Calculations on FeB-type MnB with PBE0 yield a spin moment of Mn of 3.19 μB.
With r2SCAN with its own U and V, we obtain for rock-salt MnO (structure optimized with r2SCAN+U) a spin moment of Mn of 4.32 μB. In the lab, MnO (Fm-3m) shows an ordered moment of 5 μB (for Mn, neutron diffraction).
With r2SCAN+rVV10, we obtain for CdI2-type MnI2 a spin moment of Mn of 4.54 μB. In the lab, it shows an ordered moment of 4.6 μB (trigonal, for Mn, 1.3 K).
With AM05, we obtain for L21 Cu2MnIn a spin moment of Mn of 3.51 μB.
With revPBE, we obtain for MnPt (space group P4/mmm, #123) a spin moment of Mn of 3.77 μB. As measured, it has an ordered moment of 4.3 μB (powder, for Mn, 295 K, neutron diffraction).
Calculations on MnGeP2 chalcopyrite with r²SCAN yield a spin moment of Mn of 3.92 μB.
With RPBE, we obtain for thortveitite-type Mn2P2O7 (space group C2/m, #12) a spin moment of Mn of 4.20 μB.
Calculations on 2-MnP4 (space group P-1, #2) with LDA yield a spin moment of Mn of 0.00 μB.
With GGA-PBE, we obtain for MnPSe3 (space group R-3, #148) a spin moment of Mn of 4.21 μB. In experiments on it, the ordered moment is 4.74 μB (for Mn, 4.2 K, neutron powder diffraction).
Calculations on pyrophanite (MnTiO3) (space group R-3, #148) with r2SCAN+D3 (remark: D3 may have made this false) yield a spin moment of Mn of 4.06 μB. Measurements on it find an ordered moment of 4.529 μB (for Mn, 5 K, neutron powder diffraction).
Calculations on C1b MnPtSn with LDA yield a spin moment of Mn of 3.34 μB. Experiment gives MnPtSn (F-43m) an ordered moment of 3.52 μB (cubic half-Heusler, for Mn, 2 K, powder neutron diffraction).
With B3LYP, we obtain for BaMnF4 (space group Cmc21) a spin moment of Mn of 4.21 μB. As measured, BaMnF4 (Cmc21) has an ordered moment of 4.8 μB (for Mn, neutron diffraction).